Computed values

The Li<sub>Hg</sub> defect (site 2 of 2) in Hg<sub>3</sub>SnSe<sub>4</sub> in I-42m (on 1 of 12 sublattice sites) was studied in HSE, where its calculated largest gap near E<sub>F</sub> equals 0.552 eV and its calculated HOMO-LUMO gap equals 0.000 eV.

NiRhScSi<sub>3</sub> in C2/m was studied in GGA-PBEsol, where its average DOS within approximately ±0.4 eV of the Fermi level equals 0.378 states/eV per atom.

Sc substituting for Co in Co2ZrSi2 in I4/mmm (1 in 10) was studied in TM, where its average DOS within approximately ±0.4 eV of the Fermi level equals 0.549 states/eV per atom.

Within r2SCAN+SOC, the (110) facet of In<sub>4</sub>AgMg<sub>5</sub> in P4/mmm (film 9.2 angstroms in thickness) is found to have an average DOS within approximately ±0.2 eV of the Fermi level of 0.400 states/eV per atom.

Within PBEsol+U, the (010) facet of MnKF<sub>4</sub> in P2<sub>1</sub>/c (film 3.8 angstroms in thickness) (remark: doubtful: it includes the strain energy of another functional's geometry) is found to have an E<sub>surf</sub> of 0.4 J/m^2.

Within HSE, the Pb<sub>Pt</sub> defect in Pt (on 1 of 27 sublattice sites) is found to have an average DOS within approximately ±0.4 eV of the Fermi level of 1.095 states/eV per atom.

The (101) facet of PdRh<sub>2</sub>La<sub>2</sub> in P4/mbm (film 3.4 angstroms in thickness) was studied in r²SCAN, where its E<sub>surf</sub> equals 1.0 J/m^2.

The B<sub>C</sub> defect in KC<sub>2</sub>N<sub>2</sub>I in C2/m (on 1 of 8 sublattice sites) was studied in TASK, where its total spin magnetic moment of the cell equals 1 μB and its largest local magnetic moment (spin contribution) equals 0.340 μB.

The F<sub>i</sub><sup>0</sup> defect in ordered InSe<sub>0.875</sub>S<sub>0.125</sub> in P3m1 (supercell size: 48 atoms, reference: pure elements) was studied in r2SCAN+D3(BJ), where its formation energy E<sub>f</sub> equals -2.6 eV.

Within HISS, the (010) surface of Sr2ZnNBi in P21/m (8.4 Å film) is found to have an ionization energy of 3.9 eV.

Within PET-OMat-S+D3(BJ) (machine-learned potential), RuFe<sub>5</sub>Ti<sub>3</sub>SiGe<sub>2</sub> in Cm is found to have a transverse elastic wave velocity in the polycrystal of 4.159 km s⁻¹ and a Θ<sub>D</sub> (elastic) of 602.7 K.

Within HSE, the V<sub>Ir</sub><sup>0</sup> defect in BiIrSc in F-43m (supercell size: 24 atoms) is found to have an average DOS within approximately ±0.4 eV of the Fermi level of 0.579 states/eV per atom.

Within AM05, In<sub>3</sub>PtSc<sub>4</sub> in P4/mmm (remark: doubtful: it includes the strain energy of another functional's geometry) is found to have a heat of formation of -0.7 eV/atom.

Within r²SCAN, the Ge<sub>S</sub> defect in α-SnS in Pnma (on 1 of 16 sublattice sites) is found to have a calculated largest gap near E<sub>F</sub> of 0.533 eV and a calculated HOMO-LUMO gap of 0.000 eV. Experimentally, undoped SnS (Pnma) has a band gap of 1.01 eV (powder, diffuse reflectance spectroscopy).

Ir substituting for Ni in hcp Ni in P63/mmc (6.25% Ir) was studied in AM05, where its average DOS within approximately ±0.4 eV of the Fermi level equals 1.646 states/eV per atom, its degree of spin polarisation around E<sub>F</sub> equals -56.63 %, its total spin magnetic moment of the cell equals 9.818 μB and its largest local magnetic moment (spin contribution) equals 0.682 μB.

Sn<sub>4</sub>YLa<sub>3</sub> in Cm was studied in GGA-PBEsol, where its average DOS within approximately ±0.4 eV of the Fermi level equals 0.737 states/eV per atom, its VRH shear modulus G equals 32.78 GPa, its polycrystalline Young's modulus (Hill) equals 84.03 GPa, its highest zone-center phonon frequency of the computed cell equals 157.6 cm^-1, its ΔE<sub>mix</sub> vs. Cmcm LaSn and Cmcm YSn equals 15.55 meV atom⁻¹ and its Poisson's ratio ν<sub>H</sub> in the Hill approximation equals 0.282.

The (110) facet of GaIrFeTi in F-43m (film 4.2 angstroms in thickness) was studied in GGA-PBEsol, where its average DOS within approximately ±0.2 eV of the Fermi level equals 0.971 states/eV per atom, its degree of spin polarisation around E<sub>F</sub> equals -54.86 % and its largest local magnetic moment (spin contribution) equals 1.654 μB.

The S<sub>Sb</sub> defect (site 2 of 3) in Al<sub>2</sub>Ga<sub>5</sub>P<sub>4</sub>Sb<sub>3</sub> in Cm (on 1 of 9 sublattice sites) was studied in PET-OMat-S (machine-learned potential), where its substitution energy E<sub>sub</sub> equals -1.0 eV.

Within optPBE-vdW, the Br<sub>S</sub> defect in Mn<sub>2</sub>GeS<sub>4</sub> in I4<sub>1</sub>/amd (on 1 of 16 sublattice sites) is found to have an average DOS within approximately ±0.4 eV of the Fermi level of 0.631 states/eV per atom, a degree of spin polarisation around E<sub>F</sub> of -14.17 %, a total spin magnetic moment of the cell of 27.87 μB and a largest local magnetic moment (spin contribution) of 3.531 μB.

The (100) surface of Ag8Ge in I4/mmm (4.3 Å film) was studied in HSE (remark: doubtful), where its average DOS within approximately ±0.2 eV of the Fermi level equals 0.304 states/eV per atom.

Within GGA-PBEsol, NiRhLaP<sub>2</sub> in P4/nmm is found to have an average DOS within approximately ±0.2 eV of the Fermi level of 0.341 states/eV per atom, a VRH shear modulus G of 89.72 GPa, a polycrystalline Young's modulus (Hill) of 226.9 GPa, an elastic tensor component C<sub>11</sub> of 253.5 GPa, an elastic tensor component C<sub>12</sub> of 114.8 GPa and an elastic tensor component C<sub>13</sub> of 112.5 GPa.

Within r²SCAN, CaLaPd4Ga2 in P-6m2 is found to have an average volume per atom of 20 Å³ per atom.

The (110) facet of Ga<sub>2</sub>CoIr in P4/mmm (film 4.2 angstroms in thickness) was studied in r²SCAN, where its net spin moment equals 0.4 μB per atom.

The Hf<sub>Ag</sub><sup>0</sup> defect (site 2 of 2) in HfAg<sub>2</sub>RbCsSe<sub>4</sub> in P2 (supercell size: 36 atoms) was studied in r²SCAN, where its mean outward relaxation of the nearest neighbours around the defect equals -0.097 angstrom and its largest displacement magnitude among host-lattice atoms equals 0.173 angstrom.